In$_4$AlPAs$_4$ (R3m); HSE06 hybrid DFT; computed smallest direct gap 0.940 eV
InGaAl2P4 (Cm); HSE06 hybrid DFT; computed smallest direct gap 2.517 eV
ordered GaAs$_{0.2}$Sb$_{0.8}$ (Cm); HISS+SOC; computed smallest direct gap 0.930 eV; hole effective mass m$_h$* harmonically averaged over directions 0.103 m_0 [experiment: GaAs0.2Sb0.8 (alloy, F-43m): band gap 0.68 eV (polycrystal, 300 K, optical)]
Hf$_2$Pt$_2$GeSn (R3m); MN15; computed smallest direct gap 3.055 eV
rhombohedral BiAlO3 (R3c), +6.75% shear strain between [1-100] and [11-20]; DFT (PBEsol); computed smallest direct gap 2.585 eV
Sr$_2$ZnO$_2$Br$_2$ (C2/m); DD-RSH-CAM; computed smallest direct gap 6.570 eV
RbK2ReO4 (I-4); evGW@r²SCAN; computed smallest direct gap 5.700 eV
FrAu$_2$CuSe$_2$ (C2/m), under uniaxial strain of -1% in the [010] direction; DSH; computed smallest direct gap 3.368 eV
ZrSe2Br2 (C2/m); HSE06+D3; computed smallest direct gap 2.088 eV
BeSe (P4/nmm), under uniaxial strain of +1% in the [100] direction; AK13; computed smallest direct gap 4.037 eV [experiment: unstrained BeSe (zincblende, F-43m): smallest direct gap 5.5 eV (direct gap at zone centre)]
Sc2SnSiO7 (Cm), on the lattice of Sc2SnGeO7; HSE06 hybrid DFT; computed smallest direct gap 5.736 eV
BiSbSTe$_2$ (Cm), under uniaxial strain of +2% in the [010] direction; LMBJ; computed smallest direct gap 0.628 eV
ScVO$_4$ (Cmcm); DD-PBE0; computed smallest direct gap 5.320 eV [experiment: ScVO4 (I41/amd): optical gap 3.49 eV (77 K, lowest band of the luminescence excitation spectrum)]
NaGeCl$_3$ (R3c), (0001) biaxial strain, ε$_∥$ = +2.25%, ε$_⊥$ = 0; GAM; computed smallest direct gap 3.952 eV
B3 BeS, biaxial ε$_∥$ = +2%, (110) plane; HSE06 hybrid DFT; computed smallest direct gap 6.429 eV; strain energy per atom 7.933 meV atom⁻¹; mean in-plane normal stress in the tension-positive convention 4.328 GPa
Fr$_4$Au$_4$Se$_3$S (Imm2), under 3 GPa pressure; DFT (PBEsol); computed smallest direct gap 1.760 eV
orthorhombic LaLuO$_3$; HSE06 hybrid DFT; computed smallest direct gap 6.361 eV [experiment: optical gap 5.6 eV (perovskite)]
KAuF6 (R-3m); CAM-B3LYP; computed smallest direct gap 7.936 eV
ScAl$_2$N$_3$ (Imm2); DFT (PBEsol); computed smallest direct gap 2.489 eV
Mg$_2$ZnO$_3$ (P$\bar{6}$m2), (0001) biaxial strain, ε$_∥$ = +2%, ε$_⊥$ = 0; PBEsol+U; computed smallest direct gap 2.521 eV
zinc-blende BP (F-43m), -2.4% biaxial strain in the (111) plane; HSE06 hybrid DFT; computed smallest direct gap 3.950 eV [experiment: BP (F-43m): smallest direct gap 4.25 eV (film, photo- and electroreflectance)]
zinc blende ZnO, biaxial ε$_∥$ = +1.6%, (110) plane; HSE06 hybrid DFT; computed smallest direct gap 2.127 eV [experiment: unstrained ZnO (zinc blende, F-43m): band gap 3.27 eV]
Zn$_4$SSe$_2$Te (I$\bar{4}$2m), uniaxial strain ∥ [001]: -3%, transverse dimensions constant; HSE06 hybrid DFT; computed smallest direct gap 2.406 eV; strain energy per atom 6.160 meV atom⁻¹; longitudinal stress in uniaxial tension (+) or compression (−) -2.643 GPa
AlTaO$_4$ (I4$_1$/a); r2SCAN meta-GGA; computed smallest direct gap 4.178 eV